Calculated properties

formula & symmetry & expt. & method & result \\
\hline
(111) GaZr2Si3 surface & No. 38 & - & r²SCAN & surface energy 1.47 J/m^2 \\
Ga7Hg16Ag7GdLiS32 & No. 111 & - & r²SCAN & calculated energy gap 0.61 eV \\
Mo3Pb2O8 & No. 160 & - & r²SCAN & bulk modulus K 47 GPa \\
SiP2O7 & P63/m & SiP2O7 (P21/c): volume 10.88 Å³/atom (diffraction) & r2SCAN+rVV10 & V/N 11.4 Å³/atom \\